First-principles data

crystal, symmetry, system, measured, method, remark, theoretical energy gap [eV]
Na3In2GaO6, P-31m, "+2% uniaxial strain along [0001], other dimensions held", -, GW (G₀W₀@r2SCAN), -, 3.95
monoclinic CaClI, "C2/m, No. 12", +3% uniaxial strain along [001], -, evGW0@r2SCAN, "doubtful: the step to a band edge, which was taken from another method's bands, may not hold here", 6.74
hexagonal CsBaCO3F, "P-6m2, No. 187", -, -, LDA, -, 3.94
trigonal ordered Mg0.5Zn0.5Se, "P3m1, No. 156", "-3% uniaxial strain along [0001], other dimensions held", -, GGA-PBEsol, -, 1.58
cinnabar-type cadmium telluride, "P3_121, No. 152", -, "CdTe (F-43m): band gap = 1.51 eV (single crystal, 300 K, optical absorption)", BLYP, -, 0.00
monoclinic Be2Si2PSb3, "C2, No. 5", on the lattice of Be2Si2PAs3, -, HSE, -, 0.66
In5P2As2Sb, Cm, +1.6% uniaxial strain along [100], -, LDA, -, 0.00
monoclinic GaAl3P3Sb, "Cm, No. 8", "-3% uniaxial strain along [010], other dimensions held", -, LDA, doubtful: the gap is so narrow that the bands may be crossed or inverted, 0.07